Compound & Symmetry & System & measured & Functional & Remark & Result \\
\hline
Ca₂CuFe₂O₅ & Cmmm, no. 65 & - & - & PBE+U & - & formation energy from the elements -2.1 eV/atom \\
CdCl₂ & R-3m, no. 166 & - & volume 24.94 Å³/atom (diffraction) & PBE+D3(BJ) & - & average volume per atom 25 Å³/atom \\
delta-HfN & - & - & - & PW91 & - & DOS within ~0.2 eV of EF 0.312 states/eV per atom; average vF 10.71 10⁵ m/s \\
Na3OBr & Pm-3m & - & - & PBE+D3 & - & conduction-band effective mass 0.30 m_0 \\
CdHgZnSe₃ & P3m1, no. 156 & - & - & MS2 & - & average volume per atom 27 Å³/atom \\
Ca2NI & R-3m & -2% uniaxial strain along [11-20] & - & DFT (PBEsol) & - & average volume per atom 22 Å³/atom \\
Heusler MnCo₂Sb & - & - & - & DFT (PBE) & - & average volume per atom 14 Å³/atom \\
SnO₂ & P6₂22, no. 180 & - & SnO2 (phase not stated): band gap 3.6 eV (bulk, approximate) & HSEsol & - & theoretical electronic band gap 3.5 eV \\
perovskite KNiF₃ & - & -0.75% biaxial strain in the (001) plane & - & DFT (PBE) & not the ground state & lowest ω_opt(Γ) (< 0 if imaginary) 128.8 cm^-1 \\
MnAu & C2/m, no. 12 & -1.5% biaxial strain in the (100) plane & - & rSCAN & - & net magnetization 0.0 μ_B/atom \\
hcp Co & - & +2.4% biaxial strain in the (0001) plane, other dimensions held & - & MEAM (force field) & without LO-TO splitting & maximum zone-center phonon frequency (no LO-TO splitting) 250 cm^-1 \\
GeZn₂PAs & P4mm, no. 99 & - & - & PET-OMat-S (machine-learned potential) & - & lowest ω_opt(Γ) (< 0 if imaginary) -96.78 cm^-1 \\
PbS & Fm-3m, no. 225 & on the lattice of PbSe & unstrained PbS (Fm-3m): band gap 0.42 eV (300 K) & HSE06 hybrid DFT & - & theoretical electronic band gap 1.2 eV \\
HgZnTe₂ & R3m, no. 160 & +3% biaxial strain in the (0001) plane & - & rev-vdW-DF2 & - & theoretical electronic band gap 0.0 eV \\
Ge2Si & Pmn21 & -4.5% uniaxial strain along [001] & - & MACE-MPA-0 (machine-learned potential) & - & strain energy per atom 10.79 meV/atom; uniaxial stress (tension positive) -3.255 GPa \\
HgNiO₂ & R-3m, no. 166 & - & - & DFT-LDA & doubtful: it includes the strain energy of another functional's geometry & formation energy from the elements -1.0 eV/atom \\
SiIn & I-4m2 & - & - & DFT (PBEsol) & - & formation energy from the elements 0.4 eV/atom \\
Li₄SrN₂ & I4₁/amd, no. 141 & -1% biaxial strain in the (001) plane & - & DFT (PBEsol) & - & directionally averaged hole effective mass (harmonic mean) 4.149 m_0; strain energy per atom 1.418 meV/atom; ⟨σ∥⟩ (tension positive) -1.378 GPa \\
ZrTi₂N₃ & Immm, no. 71 & - & - & DFT (PBE) & - & distance from zirconium to the furthest atom in its first coordination sphere 2.241 Å \\
Mg₂Zn₅O₇ & Cm, no. 8 & -2.4% biaxial strain in the (001) plane & - & DFT (PBEsol) & - & average volume per atom 12 Å³/atom \\
YCl3 & P63/m & - & - & WC & - & theoretical minimum vertical band gap 3.894 eV \\
MoCrO₅S & Pm, no. 6 & -1.5% biaxial strain in the (001) plane & - & HSEsol & - & theoretical electronic band gap 2.1 eV \\
NbReS₄ & P-3m1, no. 164 & - & - & BLYP & doubtful: the smearing may have much effect on the result & net magnetization 0.0 μ_B/atom \\
LaYSe₃ & P3m1, no. 156 & - & - & HSE06@PBE & - & theoretical electronic band gap 2.4 eV \\